First-principles data

Q: What does r2SCAN meta-GGA give for a (11-20)-oriented NTa surface (P-6m2) (t_film = 7.3 Å)?
A: The calculated band-gap energy is 0.0 eV.
Experimentally, bulk NTa (ε, hexagonal, P-62m) has a band gap of 0 eV (a metal, no gap).

Q: What does HSE06 hybrid DFT give for Ge3N2O3 (Cmcm)?
A: The calculated band-gap energy is 3.2 eV.

Task: estimate the r2SCAN meta-GGA result for HfO4Sn (P2_12_12).
Answer: calculated band-gap energy 3.8 eV

Task: estimate the DFT (PBEsol) result for Al2As6Ga3Sc (P31m).
Answer: calculated band-gap energy 0.8 eV

Task: estimate the vdW-DF-cx result for the (0001) surface of LiHg3 (P63/mmc) (9.6 Å film).
Answer: calculated band-gap energy 0.0 eV
Experiment gives bulk LiHg3 (DO_19, P63/mmc) a band gap of 0 eV (a metal, no gap).

Task: estimate the HSE06@PBE result for a (110)-oriented Na2S surface (Fm-3m) (t_film = 11.3 Å).
Answer: calculated band-gap energy 3.3 eV

Task: estimate the r2SCAN meta-GGA result for a (10-10)-oriented ordered Ge0.75Si0.25 surface (P6_3mc) (10.4-Å-thick slab passivated with hydrogen).
Answer: calculated band-gap energy 1.0 eV

Q: What does RPBE give for FePTe3 (C2/m)?
A: The calculated band-gap energy is 0.0 eV.

Task: estimate the DFT (PBEsol) result for the (11-20) surface of alpha-LiGaO2 (R-3m) (8.7 Å film).
Answer: calculated band-gap energy 2.6 eV
In experiments on LiGaO2 (Pna21), the optical gap is 5.6 eV (at an unstated temperature, on a sample made by ion exchange).

Q: What does HSE03 give for rock-salt PbTe (Fm-3m)?
A: The calculated band-gap energy is 0.9 eV.
In experiments on it, the band gap is 0.29 eV (cubic, 300 K).

Q: What does WC give for HLi4N (I4_1/a)?
A: The calculated band-gap energy is 1.9 eV.

Q: What does PBEsol0 give for ordered AlAs0.5P0.5 (Pmc2_1)?
A: The calculated band-gap energy is 3.0 eV.

Q: What does PBE0@PBE give for a (110)-oriented B1 CaSe surface (t_film = 8.3 Å)?
A: The calculated band-gap energy is 3.7 eV.
Measurements on bulk CaSe (NaCl structure, Fm-3m) find a band gap of 3.85 eV (2 K, indirect, X-Gamma).

Task: estimate the HSE06 hybrid DFT result for Br4KSc (Cmmm).
Answer: calculated band-gap energy 3.8 eV

Q: What does r2SCANh give for ordered Zn0.5Hg0.5S0.5Te0.5 (R3m)?
A: The calculated band-gap energy is 0.6 eV.

Q: What does HSE06@PBE give for a (110)-oriented AlO4Ta surface (I4_1md) (t_film = 9.2 Å)?
A: The calculated band-gap energy is 5.0 eV.

Q: What does rev-vdW-DF2 give for an atomically thin sheet of ordered W0.5Mo0.5Se2 (Pmmn) (3L)?
A: The calculated band-gap energy is 1.0 eV.
In the lab, W0.5Mo0.5Se2 (monolayer, P63/mmc) shows an optical gap of 1.65 eV (monolayer, 12 K, photoluminescence).

Task: estimate the vdW-DF-C09 result for the (0001) surface of hcp Ni (P63/mmc) (12.1 Å film).
Answer: calculated band-gap energy 0.0 eV
As measured, bulk Ni (Fm-3m) has a band gap of 0 eV (a metal, no gap).

Q: What does HSE06@PBE give for Ga2S3 (R-3)?
A: The calculated band-gap energy is 1.2 eV.
Experimentally, Ga2S3 (monoclinic, Cc) has a band gap of 3.05 eV (single crystal, 300 K, thermoreflectance).

Task: estimate the HSE06@PBE result for a (11-20)-oriented ordered NaCl0.5Br0.5 surface (R-3m) (t_film = 4.0 Å).
Answer: calculated band-gap energy 5.3 eV

Q: What does DFT (PBE) give for a (001)-oriented film of LuN (~10 Å thick) (remark: doubtful)?
A: The calculated band-gap energy is 0.3 eV.

Task: estimate the HSE06@PBE result for a (100) film of PdPtS2 (about 9 Å thick ({101} on the underlying tetragonal axes)).
Answer: calculated band-gap energy 1.0 eV

Q: What does r2SCAN meta-GGA give for the (101) surface of VSb2 (I4/mcm) (10.5 Å film)?
A: The calculated band-gap energy is 0.0 eV.

Task: estimate the HSE06 hybrid DFT result for the (11-20) surface of Pb4SnTe5 (R-3m) (9.1 Å film).
Answer: calculated band-gap energy 1.2 eV
Experiment gives Pb0.8Sn0.2Te (alloy, Fm-3m) a band gap of 0.21 eV (300 K, p-type, near-surface region, from extrapolation of capacitance curve, electrolyte capacitance-voltage).

Task: estimate the DFT (PBE) result for a (110)-oriented 3C-CSi surface (F-43m) (12.4-Å-thick slab passivated with hydrogen).
Answer: calculated band-gap energy 1.8 eV
Measurements on bulk CSi (3C, F-43m) find a band gap of 2.2 eV (bulk).

Task: estimate the DFT (PBE) result for a (101)-oriented NiRuSi4 surface (P4/mmm) (t_film = 6.4 Å).
Answer: calculated band-gap energy 0.0 eV

Q: What does r2SCAN+rVV10 give for a (010)-oriented ordered ZnS0.75Se0.25 surface (Cm) (t_film = 3.9 Å)?
A: The calculated band-gap energy is 3.1 eV.

Task: estimate the HSE03 result for GeO12Si4Zr (C222).
Answer: calculated band-gap energy 6.2 eV

Task: estimate the r2SCAN+rVV10 result for a (100)-oriented GeNi2Y2 surface (Immm) (t_film = 8.2 Å).
Answer: calculated band-gap energy 0.0 eV

Task: estimate the WC result for a (001)-oriented CoFe2MnNi2 surface (P2/m) (t_film = 12.2 Å).
Answer: calculated band-gap energy 0.0 eV

Task: estimate the DFT-LDA result for an atomically thin sheet of BrOTi (Pmmn) (2L).
Answer: calculated band-gap energy 0.0 eV
Experiment gives bulk BrOTi (Pmmn) a band gap of 2.0 eV (single crystal, transmittance edge).

Task: estimate the DFT (PBEsol) result for Ca2In (Pnma).
Answer: calculated band-gap energy 0.0 eV